{"compound": "LaZrC", "space_group": "No. 59", "method": "r²SCAN", "density of states N(E) averaged over approximately E_F ± 0.2 eV [states/eV per atom]": 0.817, "direction-averaged ρλ [10⁻¹⁶ Ω m²]": 17.78}
{"compound": "GeSnS4", "space_group": "I-4", "method": "PBEsol", "remark": "without LO-TO splitting", "highest-frequency Γ mode without LO–TO splitting [cm⁻¹]": 385}
{"compound": "Ca2CrMoO8", "space_group": "No. 119", "method": "PET-OMAD-S (machine-learned potential)", "transverse wave speed c_T in a polycrystalline solid [km/s]": 2.897, "Debye temperature from elastic constants [K]": 399.9}
{"compound": "TiCoCuGa", "space_group": "No. 216", "system": "under 4 GPa pressure", "method": "LDA", "density of states N(E) averaged over approximately E_F ± 0.2 eV [states/eV per atom]": 0.896, "average band velocity magnitude at E_F [10⁵ m/s]": 2.441}
{"compound": "Zr3MoAu2", "space_group": "No. 123", "method": "PBEsol", "elastic tensor component C33 [GPa]": 183.4, "elastic tensor component C44 [GPa]": 45.33, "free-carrier plasma energy averaged over all directions [eV]": 4.185, "unscreened plasma energy in the basal plane [eV]": 4.443, "intraband plasma energy for polarisation parallel to the c axis [eV]": 3.614, "direction-averaged ρλ [10⁻¹⁶ Ω m²]": 11.24}
{"compound": "AlB2-type TiB2", "space_group": "P6/mmm", "method": "WC", "density of states N(E) averaged over approximately E_F ± 0.4 eV [states/eV per atom]": 0.146}
{"compound": "Sc5Al2N7", "space_group": "No. 166", "method": "PBEsol", "remark": "without LO-TO splitting", "highest-frequency Γ mode without LO–TO splitting [cm⁻¹]": 714}
{"compound": "LuAgSSe", "space_group": "R-3m", "system": "+1.5% biaxial strain in the (11-20) plane", "method": "r²SCAN", "computed minimum direct band gap [eV]": 1.834}
{"compound": "Cd2ZnSeSTe", "space_group": "No. 5", "method": "HSE06", "E_f [eV per atom]": -0.7}
{"compound": "NaErO2", "space_group": "No. 141", "method": "SevenNet-l3i5 (machine-learned potential)", "atomic volume [Å^3/atom]": 14, "measured": "NaErO2 (C2/c): volume = 13.46 Å³/atom (diffraction)"}
{"compound": "PbB2SiO6", "space_group": "No. 148", "method": "AK13", "⟨ε_∞⟩": 3.403, "n_avg (long-wavelength limit, mean over directions)": 1.845, "extraordinary minus ordinary refractive index": -0.058}
{"compound": "NaCdIrH6", "space_group": "No. 216", "method": "PET-MAD-S 1.6 (machine-learned potential)", "remark": "without LO-TO splitting", "highest-frequency Γ mode without LO–TO splitting [cm⁻¹]": 2080}